DFT results

| Formula | Symmetry | Method | Vibrationally corrected equilibrium volume at 300 K (machine learning interatomic potential) [Å³ per atom] | expt. |
|---|---|---|---|---|
| orthorhombic BaTb2MgO5 | Immm | a learned potential, at 300 K with vibrations, on a structure that the potential relaxed and DFT didn't | 14.00 | - |
| BaLa2O4 | Fd-3m | a learned potential, at 300 K with vibrations, on a structure that the potential relaxed and DFT didn't | 20.54 | - |
| hexagonal Zr5Si3N | P63/mcm | a learned potential, at 300 K with vibrations, on a structure that the potential relaxed and DFT didn't | 16.79 | - |
| Fe3Co2B4 | Immm | a learned potential, at 300 K with vibrations, on a structure that the potential relaxed and DFT didn't | 8.71 | - |
| Li3Cu2SbO6 | C2/c | a learned potential, at 300 K with vibrations, on a structure that the potential relaxed and DFT didn't | 9.61 | - |
| Zr3Nb2AlSn3 | P63/mcm | a learned potential, at 300 K with vibrations, on a structure that the potential relaxed and DFT didn't | 19.98 | - |
| ReRhPt | Pnma | a learned potential, at 300 K with vibrations, on a structure that the potential relaxed and DFT didn't | 14.28 | - |
| layered LiCrO2 | R-3m | a learned potential, at 300 K with vibrations, on a structure that the potential relaxed and DFT didn't | 8.79 | volume = 8.76 Å³/atom (diffraction) |
| tetragonal MgHfSi | P4/nmm | a learned potential, at 300 K with vibrations, on a structure that the potential relaxed and DFT didn't | 18.13 | - |
| orthorhombic LiCo2CrO4 | Cmmm | a learned potential, at 300 K with vibrations, on a structure that the potential relaxed and DFT didn't | 9.31 | - |
| cubic Tl4Te3 | I-43d | a learned potential, at 300 K with vibrations, on a structure that the potential relaxed and DFT didn't | 31.80 | - |
| orthorhombic Y3Tc | Pnma | a learned potential, at 300 K with vibrations, on a structure that the potential relaxed and DFT didn't | 26.77 | - |